Simulation summary

According to HSE, orthorhombic AgAl₁₁O₁₇ (Ama2, orthorhombic) has a calculated smallest direct band-gap energy Eg,dir of 5.00 eV and a calculated band gap including spin-orbit coupling of 4.86 eV.

According to HSE, monoclinic FeMo₂S₄ (C2/c, monoclinic) has a calculated smallest direct band-gap energy Eg,dir of 1.17 eV.

According to r²SCAN+rVV10, orthorhombic Rb₂EuCl₅ (Pnma, orthorhombic) has a calculated smallest direct band-gap energy Eg,dir of 0.38 eV.

At the HSE level, Ag3VO4 (I-42m) shows a calculated smallest direct band-gap energy Eg,dir of 2.36 eV and a calculated band gap including spin-orbit coupling of 1.99 eV.

At the HSE level, CsZn2CrBr8 (R-3) shows a calculated smallest direct band-gap energy Eg,dir of 2.43 eV.

According to HSE, Ag(BF4)Cl (P4/nmm) has a calculated smallest direct band-gap energy Eg,dir of 1.53 eV.

At the r²SCAN+rVV10 level, C16H12CoN2O4 (Cc) shows a calculated smallest direct band-gap energy Eg,dir of 1.27 eV.

At the HSE level, monoclinic Ba₂SrSnSe₄ (P2/m, monoclinic) shows a calculated smallest direct band-gap energy Eg,dir of 2.45 eV, a calculated band gap including spin-orbit coupling of 2.33 eV and a calculated smallest same-k valence-to-conduction gap with SOC of 2.40 eV.

According to HSE, CuFeCr4Se8 (F-43m) has a calculated smallest direct band-gap energy Eg,dir of 1.22 eV.

At the HSE level, orthorhombic BaBi₂Nb₂O₉ (Cmc2₁, orthorhombic) shows a calculated smallest direct band-gap energy Eg,dir of 3.67 eV, a calculated band gap including spin-orbit coupling of 3.63 eV and a calculated smallest same-k valence-to-conduction gap with SOC of 3.66 eV. When BaBi2Nb2O9 (I4/mmm) is measured, the band gap is 3.3 eV (powder, UV-visible absorption edge).

According to HSE, Li2CePN (I4/mcm) has a calculated smallest direct band-gap energy Eg,dir of 0.82 eV and a calculated band gap including spin-orbit coupling of 0.75 eV.

At the HSE level, C8H14B2F8N2 (P21/c) shows a calculated smallest direct band-gap energy Eg,dir of 4.59 eV and a calculated band gap including spin-orbit coupling of 4.59 eV.

At the HSE level, half-Heusler LiZnAs (F4̄3m, cubic) shows a calculated smallest direct band-gap energy Eg,dir of 1.59 eV and a calculated band gap including spin-orbit coupling of 1.50 eV. In experiments on LiZnAs (F-43m), the band gap is 1.51 eV and the band gap is 1.5 eV (direct).

At the HSE level, orthorhombic BaAgPuTe₃ (Cmcm, orthorhombic) shows a calculated smallest direct band-gap energy Eg,dir of 1.42 eV.

At the r²SCAN+rVV10 level, orthorhombic CsK₂GaBi₂ (Ibam, orthorhombic) shows a calculated smallest direct band-gap energy Eg,dir of 0.35 eV and a calculated band gap including spin-orbit coupling of 0.00 eV.

At the HSE level, Rb2KPaO4 (P2/m) shows a calculated smallest direct band-gap energy Eg,dir of 4.30 eV, a calculated band gap including spin-orbit coupling of 4.16 eV and a calculated smallest same-k valence-to-conduction gap with SOC of 4.16 eV.

According to r²SCAN, trigonal LiYMgCl₆ (P3̄1c, trigonal) has a calculated smallest direct band-gap energy Eg,dir of 5.41 eV.

At the HSE level, monoclinic Li₂In(HPO₄)(PO₄) (P2₁, monoclinic) shows a calculated smallest direct band-gap energy Eg,dir of 6.17 eV and a calculated band gap including spin-orbit coupling of 6.14 eV.

According to HSE, monoclinic C₅H₂Br₂S₃ (P2₁/c, monoclinic) has a calculated smallest direct band-gap energy Eg,dir of 3.81 eV and a calculated band gap including spin-orbit coupling of 3.75 eV.

According to r²SCAN+rVV10, C9H12ClN3O4 (P-1) has a calculated smallest direct band-gap energy Eg,dir of 2.54 eV.

At the HSE level, triclinic C₁₂H₁₄N₄O₄ (P1̄, triclinic) shows a calculated smallest direct band-gap energy Eg,dir of 2.56 eV and a calculated band gap including spin-orbit coupling of 2.52 eV.

At the HSE level, Cu2O3 (R-3c) shows a calculated smallest direct band-gap energy Eg,dir of 2.22 eV.

According to HSE, KPbCeCl6 (P-31c) has a calculated smallest direct band-gap energy Eg,dir of 4.86 eV.

At the r²SCAN+rVV10 level, CaCuScTe3 (Pnma) shows a calculated smallest direct band-gap energy Eg,dir of 0.45 eV and a calculated band gap including spin-orbit coupling of 0.25 eV.

According to HSE, CaTiF6 (R-3) has a calculated smallest direct band-gap energy Eg,dir of 7.16 eV and a calculated band gap including spin-orbit coupling of 7.14 eV.

At the GW (G0W0 from r²SCAN) level, rhombohedral Sr₆CaHf(BO₃)₆ (R3̄, rhombohedral) shows a calculated smallest direct band-gap energy Eg,dir of 7.72 eV, a quasi-particle pole strength at the valence band top of 0.79, a renormalisation factor Z at the conduction-band minimum of 0.85, a calculated band gap including spin-orbit coupling of 7.65 eV and a calculated smallest same-k valence-to-conduction gap with SOC of 7.69 eV.

According to HSE, Cs4RbCuSb2 (R-3m) has a calculated smallest direct band-gap energy Eg,dir of 1.75 eV, a calculated band gap including spin-orbit coupling of 1.36 eV and a calculated smallest same-k valence-to-conduction gap with SOC of 1.60 eV.

According to HSE, monoclinic MgWTe₃O₁₂ (P2, monoclinic) has a calculated smallest direct band-gap energy Eg,dir of 2.80 eV, a calculated band gap including spin-orbit coupling of 2.42 eV and a calculated smallest same-k valence-to-conduction gap with SOC of 2.76 eV.

At the HSE level, monoclinic CoMnS₄ (P2₁/c, monoclinic) shows a calculated smallest direct band-gap energy Eg,dir of 1.20 eV.

At the HSE level, triclinic Li₂CeCuCl₈ (P1̄, triclinic) shows a calculated smallest direct band-gap energy Eg,dir of 2.51 eV.

According to HSE, rhombohedral Ca₂MnI₆ (R3̄, rhombohedral) has a calculated smallest direct band-gap energy Eg,dir of 4.24 eV and a calculated band gap including spin-orbit coupling of 3.93 eV.

At the HSE level, C18H10Cl4N2 (P-1) shows a calculated smallest direct band-gap energy Eg,dir of 3.68 eV and a calculated band gap including spin-orbit coupling of 3.68 eV.